Computed values

| formula | space group | case | method | remark | result | measured |
|---|---|---|---|---|---|---|
| Cd₅MgTe₆ | R3, no. 146 | - | WC | - | calculated smallest direct gap 0.849 eV | - |
| CaTl₂GeS₄ | I4̄2m, no. 121 | - | PBEsol | - | hole mass (harmonic mean over directions) 0.505 m_e | - |
| GaSc₂YN₄ | Cmmm, no. 65 | under biaxial strain of -2.4% in the (001) plane | PET-OMat-S (machine-learned potential) | - | lowest optical phonon at the zone centre (negative if imaginary) 99.89 cm⁻¹ | - |
| IrRh₂ | Immm, no. 71 | - | PET-OMAD-S (machine-learned potential) | - | shear modulus (Hill average) 204.8 GPa; Young's modulus (Hill average) 503.3 GPa; Poisson's ratio (Hill average) 0.229; longitudinal speed of sound in a polycrystal 6.011 km/s; transverse speed of sound in a polycrystal 3.564 km/s; elastic Debye temperature 491.5 K | - |
| Ti₃S₃Se₂Te | P3m1, no. 156 | - | LDA | - | calculated band gap 0.00 eV | - |
| ordered Hf₀.₅Zr₀.₅B₂ | Immm, no. 71 | using the HfTaB₄ cell parameters | LDA | - | density of states within about 0.2 eV of the Fermi level 0.101 states/eV per atom | - |
| ZnO | P6₃mc, no. 186 | - | r2SCAN | - | calculated smallest direct gap 1.147 eV | ZnO (wurtzite, P63mc): band gap = 3.37 eV (bulk) |
| rhombohedral Bi₂Te₃ | R3̄m, no. 166 | uniaxially strained by +1.5% along [112̄0] | r²SCAN+D3(BJ) | without LO-TO splitting | highest zone-center phonon 144 cm⁻¹ | unstrained Bi2Te3 (R-3m): highest zone-centre phonon = 134 cm⁻¹ (single crystal, 298 K, A1g Raman mode, bulk, Raman spectroscopy) |
| Rh₃Ta | P6₃/mmc, no. 194 | using the WRh₃ cell parameters | r²SCAN+rVV10 | - | density of states within about 0.2 eV of the Fermi level 0.619 states/eV per atom | - |
| GaAlBeTe₃Se | P1, no. 1 | - | LDA | doubtful: it includes the strain energy of another functional's geometry | formation energy -0.41 eV per atom | - |
| β-cristobalite SiO₂ | I4̄2d, no. 122 | uniaxially strained by +3% along [100] | Tersoff (force field) | - | volume 16.2 Å³ per atom | unstrained SiO2 (P3121): volume = 12.56 Å³/atom (diffraction) |
| L12 Pd₃Fe | Pm3̄m, no. 221 | under biaxial strain of +4.5% in the (110) plane | r2SCAN | without LO-TO splitting | highest zone-center phonon 233 cm⁻¹ | - |
| CdSrCs₂Cl₆ | Fm3̄m, no. 225 | - | PBEsol | - | bulk modulus 28 GPa | - |
| cubic perovskite MoBaO₃ | - | uniaxially strained by -2% along [111] | PBEsol+DMFT | - | largest lasting moment of a d shell in the paramagnet 0.554 μB; largest instantaneous moment of a d shell 1.795 μB; mass enhancement of the quasiparticles 1.580 | - |
| CoAs | Pnma, no. 62 | - | HISS+SOC | - | density of states within about 0.4 eV of the Fermi level 0.307 states/eV per atom | - |
| NiPtLa | Imma, no. 74 | - | r2SCAN | - | formation energy -0.76 eV per atom | - |
| Zn₂AuMgSe₄ | I4̄2m, no. 121 | under biaxial strain of -1.2% in the (001) plane | r²SCAN+SOC | - | density of states within about 0.2 eV of the Fermi level 0.566 states/eV per atom; energy relative to the unstrained cell 1.112 meV/atom; mean in-plane stress, positive in tension -0.638 GPa | - |
| Hf3FeRh2 | P4/mmm | - | r2SCAN | - | volume 16.8 Å³ per atom | - |
| AlCd₂LiSe₄ | I4̄, no. 82 | pressure: 2 GPa | r2SCAN | - | volume 24.7 Å³ per atom | - |
| ordered LiMg₀.₅Zn₀.₅Sb | P4̄m2, no. 115 | - | HSE06 | - | formation energy -0.56 eV per atom | - |
| ordered Sn₀.₂₅Si₀.₂₅Ge₀.₅ | C2/m, no. 12 | - | HSE06 | - | calculated band gap 0.56 eV | - |
| Ti2NiGa | P4/mmm | - | PBEsol | - | bulk modulus 146 GPa | - |
| pyrite-type NiAs2 | Pa-3 | - | r2SCAN | - | calculated band gap 0.00 eV | NiAs2 (β, rammelsbergite, marcasite type, Pnnm): band gap = 0.05 eV (ceramic, approximate thermal gap from 400-500 K data, sintered sample, resistivity versus temperature) |
| NbTaSi2C4 | P3m1 | -2.4% uniaxial strain along [11-20] | LDA | - | volume 11.9 Å³ per atom | - |